Calculated properties

With GGA-PBE, we obtain for pre-perovskite PbTiO3 [I4/m] a volume of 15.3 Å³/atom. When it is measured, the volume is 14.65 Å³/atom (293 K, diffraction).
With rigid-ion Morse (force field), we obtain for ZnSiO3 [R32, #155] a volume of 9.0 Å³/atom. Measurements on ZnSiO3 (C2/c) find a volume of 11.05 Å³/atom (diffraction).
Calculations on Ba3CdP2O [P4/mmm] with PET-OMat-S (machine-learned potential) yield a volume of 33.2 Å³/atom.
With vdW-DF2, we obtain for Re2S3Se [Pm, #6] a volume of 20.7 Å³/atom.
Calculations on VW4Si10 [I4/mmm, #139] (at 4 GPa) with PET-OMat-S (machine-learned potential) yield a volume of 13.3 Å³/atom.
Calculations on HfW3C2 [P6_3/mmc, #194] with GGA-PBEsol yield a volume of 13.2 Å³/atom.
Calculations on CoNi2Si6 [I4/mmm, #139] (-1% uniaxial strain along [100]) with GFN1-xTB (tight binding) yield a volume of 14.4 Å³/atom.
With BLYP, we obtain for Ru3Ir [Pmm2, #25] a volume of 14.6 Å³/atom.